Computed values

Sc2Ge2O5 [No. 164] by GGA-PBEsol (remark: doubtful: it includes the strain energy of another functional's geometry) → formation energy per atom -2.23 eV/atom
Pd2CuSn [Fm-3m], at 4 GPa by HSE → density of states within about 0.2 eV of the Fermi energy 0.300 states/eV per atom, ⟨v_F⟩ 11.64 10⁵ m/s
Ta2ScNaO6 [No. 225] by MACE-MPA-0 (machine-learned potential) → polycrystalline longitudinal sound velocity 6.467 km s⁻¹, isotropic aggregate V_S 2.979 km s⁻¹, elastic Debye temperature θ_D 428.9 K
SnGa2Rh2 [No. 164] by HSE → atomic volume 16.8 Å3/atom
Ti5Te4 [No. 87] by GAM → density of states within about 0.2 eV of the Fermi energy 0.804 states/eV per atom
InMoF6 [No. 225] by r²SCAN → atomic volume 17.5 Å3/atom
ScLuSi [No. 139] by r2SCAN-L → computed E_gap 0.00 eV
PdHf3 [No. 223] by DFT-LDA (remark: doubtful: it includes the strain energy of another functional's geometry) → formation energy per atom -0.29 eV/atom
lanthanum (La) [No. 176] by r²SCAN (remark: doubtful: this method may have relaxed the cell to another structure than the given one) → atomic volume 37.3 Å3/atom [lab value: La (Fm-3m): volume = 37.13 Å³/atom (diffraction)]
H2ZnF4 [No. 12] by r2SCAN+D3(BJ) → atomic volume 8.9 Å3/atom
MoW2Si5C8 [No. 160] by PET-OMAD-S (machine-learned potential) → lowest zone-centre optic mode frequency (negative when imaginary) 36.48 1/cm
Be4CdSSe4 [No. 160] by r²SCAN → average electron effective mass 0.39 mₑ